{"formula": "Pb3SSe2", "sg": "P-3m1, No. 164", "xc": "DFT-LDA", "elastic stiffness c44 [GPa]": 53.82, "VRH Poisson's ratio": 0.266, "longitudinal wave speed cL in a polycrystal [km s⁻¹]": 3.513, "polycrystalline transverse sound velocity [km s⁻¹]": 1.982, "θD from the mean sound velocity [K]": 220.1}
{"formula": "CaRhN", "sg": "P4/mmm, No. 123", "xc": "PET-MAD-S 1.6 (machine-learned potential)", "elastic stiffness c44 [GPa]": 29.70, "VRH Poisson's ratio": 0.329}
{"formula": "SrCuSn", "sg": "P63/mmc, No. 194", "xc": "PET-MAD-S 1.6 (machine-learned potential)", "elastic stiffness c44 [GPa]": 24.99, "VRH Poisson's ratio": 0.323, "longitudinal wave speed cL in a polycrystal [km s⁻¹]": 3.484, "polycrystalline transverse sound velocity [km s⁻¹]": 1.782, "θD from the mean sound velocity [K]": 197.9}
{"formula": "TiPd2Sn", "sg": "P4/mmm, No. 123", "xc": "PET-OMAD-S (machine-learned potential)", "elastic stiffness c44 [GPa]": 49.77, "VRH Poisson's ratio": 0.385, "longitudinal wave speed cL in a polycrystal [km s⁻¹]": 4.433, "polycrystalline transverse sound velocity [km s⁻¹]": 1.919, "θD from the mean sound velocity [K]": 252.9, "lab value": "TiPd2Sn (I4/mmm): Debye temperature 237 K (polycrystal, calorimetric, low-temperature specific heat)"}
{"formula": "SrZrAg2Zn2", "sg": "P-3m1, No. 164", "xc": "PET-OMAD-S (machine-learned potential)", "elastic stiffness c44 [GPa]": 15.80, "VRH Poisson's ratio": 0.307, "longitudinal wave speed cL in a polycrystal [km s⁻¹]": 3.696, "polycrystalline transverse sound velocity [km s⁻¹]": 1.948, "θD from the mean sound velocity [K]": 234.1}
{"formula": "ScTaP2", "sg": "R-3m", "xc": "PET-OMAD-S (machine-learned potential)", "elastic stiffness c44 [GPa]": 105.5, "VRH Poisson's ratio": 0.292, "longitudinal wave speed cL in a polycrystal [km s⁻¹]": 5.662, "polycrystalline transverse sound velocity [km s⁻¹]": 3.070, "θD from the mean sound velocity [K]": 399.3}
{"formula": "LaSc3O6", "sg": "R-3, No. 148", "xc": "PET-OMat-S (machine-learned potential)", "elastic stiffness c44 [GPa]": 47.69, "VRH Poisson's ratio": 0.291, "longitudinal wave speed cL in a polycrystal [km s⁻¹]": 6.967, "polycrystalline transverse sound velocity [km s⁻¹]": 3.784, "θD from the mean sound velocity [K]": 518.7}
{"formula": "MoNi6Zn", "sg": "P4/mmm, No. 123", "xc": "HSE", "elastic stiffness c44 [GPa]": 135.3, "VRH Poisson's ratio": 0.288, "longitudinal wave speed cL in a polycrystal [km s⁻¹]": 6.077, "polycrystalline transverse sound velocity [km s⁻¹]": 3.313, "θD from the mean sound velocity [K]": 491.1}
{"formula": "ZnWF6", "sg": "P312, No. 149", "xc": "MACE-MPA-0 (machine-learned potential)", "elastic stiffness c44 [GPa]": 26.82, "VRH Poisson's ratio": 0.308, "longitudinal wave speed cL in a polycrystal [km s⁻¹]": 3.587, "polycrystalline transverse sound velocity [km s⁻¹]": 1.889, "θD from the mean sound velocity [K]": 263.3}
{"formula": "In2Al4N5P", "sg": "P3m1, No. 156", "xc": "PET-OMat-S (machine-learned potential)", "elastic stiffness c44 [GPa]": 50.33, "VRH Poisson's ratio": 0.303, "Vickers hardness (empirical model) [GPa]": 9.180, "longitudinal wave speed cL in a polycrystal [km s⁻¹]": 6.982, "polycrystalline transverse sound velocity [km s⁻¹]": 3.714, "θD from the mean sound velocity [K]": 515.5}
{"formula": "NbTiC", "sg": "P4/nmm", "xc": "PET-MAD-S 1.6 (machine-learned potential)", "elastic stiffness c44 [GPa]": 108.6, "VRH Poisson's ratio": 0.239, "longitudinal wave speed cL in a polycrystal [km s⁻¹]": 7.295, "polycrystalline transverse sound velocity [km s⁻¹]": 4.272, "θD from the mean sound velocity [K]": 593.2}
{"formula": "VCuGa2", "sg": "P4/mmm, No. 123", "xc": "PET-OMAD-S (machine-learned potential)", "elastic stiffness c44 [GPa]": 79.75, "VRH Poisson's ratio": 0.271, "longitudinal wave speed cL in a polycrystal [km s⁻¹]": 5.410, "polycrystalline transverse sound velocity [km s⁻¹]": 3.032, "θD from the mean sound velocity [K]": 425.2}